Calculated properties

[DFT (r2SCAN)] MgNi18Pt33Ag8 in P-3m1: ρ = 16.11 g/cm^3, E_coh per atom = 5.06 eV/atom, density of states at the Fermi energy = 0.585 per eV per atom
[DFT (r2SCAN)] Ta10MoB4C9 in P-3m1: ρ = 13.48 g/cm^3, E_coh per atom = 8.07 eV/atom, density of states at the Fermi energy = 0.315 per eV per atom
[DFT (r2SCAN)] WOsB4 in Pmmn: cell volume per atom = 9 Å³ per atom
[r²SCAN+rVV10] PbLa3Sb4Se4S8 in P1: formation energy from the elements = -1.1 eV/atom
[r²SCAN+rVV10] Sn4Te3Se in Pm-3m: cell volume per atom = 31 Å³ per atom
[DFT (r2SCAN)] Ti6Ru7Al in R-3: cell volume per atom = 14 Å³ per atom
[DFT (r2SCAN)] NbCF in P4/mmm: formation energy from the elements = -1.3 eV/atom
[DFT (r2SCAN)] Zr6Hg6C5 in P-6m2: formation energy from the elements = -0.6 eV/atom
[HSEsol] Ag2GeS3 in Cc: cell volume per atom = 21 Å³ per atom [lab value: Ag2GeS3 (Cmc21): volume = 22.06 Å³/atom (diffraction)]
[DFT (r2SCAN)] YCu3Al4O12 in Im-3 (remark: the crystal is unstable): O2 release energy = -0.01 eV per molecule
[G₀W₀@r²SCAN] LiAlSi2As4 in I-4, start: r²SCAN: minimum over k of E_c(k) − E_v(k) in r2SCAN-based G0W0 = 2.04 eV, smallest vertical gap minus band gap by single-shot GW on r2SCAN orbitals = 0.00 eV
[DFT (r2SCAN)] YPaO4 in Fd-3m: bulk modulus = 202 GPa
[r²SCAN+rVV10] Cs3K(TeO3)2 in P321: ρ = 4.65 g/cm^3, energy above the lowest-energy combination of other phases = 14 meV/atom, E_coh per atom = 3.77 eV/atom
[DFT (PBEsol)] Ni10In2Pb3Sn4Ge10 in Amm2, (010) surface, alternative termination, non-spin-polarized: surface energy γ = 0.4 J/m^2
[DFT (PBEsol)] ScNi4Si in Cmmm: elastic shear modulus = 86 GPa, elastic modulus = 224 GPa
[DFT (r2SCAN)] NbVB3 in Cmcm: cell volume per atom = 9 Å³ per atom